First-principles data

K$_{2}$Y$_{4}$Cu$_{4}$Se$_{9}$(20$\bar{1}$) surface (C2/m); r²SCAN; ionization potential (IP) 3.14 eV
cubic spinel CdCr$_{2}$O$_{4}$(311) surface; r²SCAN; ionization potential (IP) 4.22 eV
Bi$_{2}$(SeO$_{3}$)$_{3}$(100) surface (P2$_{1}$/c); r²SCAN; ionization potential (IP) 6.86 eV
SrSn$_{3}$Se$_{4}$(01$\bar{1}$8) surface (R$\bar{3}$m); r²SCAN; ionization potential (IP) 4.37 eV
AgCd$_{2}$GaO$_{4}$(101) surface (I$\bar{4}$2m); r²SCAN; ionization potential (IP) 5.81 eV
Bi$_{7}$Ta$_{3}$O$_{18}$(20$\bar{1}$) surface (C2/m); r²SCAN; ionization potential (IP) 4.67 eV
YAuTe2 (P-421m), (001) surface; r²SCAN; ionization potential (IP) 4.98 eV
AgAsS$_{2}$(10$\bar{1}$1) surface (R$\bar{3}$); r²SCAN+rVV10; ionization potential (IP) 5.28 eV
thortveitite-type Sc$_{2}$Ge$_{2}$O$_{7}$(110) surface; r²SCAN; ionization potential (IP) 7.68 eV
BiMg2O4 (Fd-3m), (311) surface; r²SCAN; ionization potential (IP) 4.75 eV
Rb2CrO4 (Pnma), (001) surface, no spin; r²SCAN+rVV10; ionization potential (IP) 5.50 eV
Cs$_{2}$PdAs$_{2}$(010) surface (Cmcm); r²SCAN; ionization potential (IP) 1.83 eV
CsSCN(010) surface (Pnma); r²SCAN; ionization potential (IP) 5.52 eV
Zn$_{2}$TeS(102) surface (I$\bar{4}$2d); r²SCAN+rVV10; ionization potential (IP) 5.77 eV
CaSb$_{2}$F$_{8}$(001) surface (C2/m); r²SCAN+rVV10; ionization potential (IP) 6.98 eV
SrTi2O5 (Cmcm), (010) surface; r²SCAN; ionization potential (IP) 6.13 eV
ZnBeTe2 (I-42d), (110) surface; r²SCAN; ionization potential (IP) 5.48 eV
Na$_{2}$BaSi$_{4}$(010) surface (Ima2); r²SCAN; ionization potential (IP) 2.98 eV
orthorhombic inverse perovskite Sr$_{3}$SiO(100) surface; r²SCAN+rVV10; ionization potential (IP) 1.92 eV
BiSb$_{7}$Te$_{12}$(001) surface (C2/m); r²SCAN+rVV10; ionization potential (IP) 5.19 eV
Ca$_{2}$In$_{2}$O$_{5}$(001) surface (Pnma); r²SCAN; ionization potential (IP) 5.60 eV
Cs2PbTe3 (C2/m), (11-2) surface; r²SCAN+rVV10; ionization potential (IP) 4.20 eV
ZnTe(110) surface; r²SCAN; ionization potential (IP) 5.40 eV [observed: ionisation energy 5.76 eV ((110) face)]
Ca2Ti3O8 (C2/m), (31-1) surface; r²SCAN; ionization potential (IP) 6.91 eV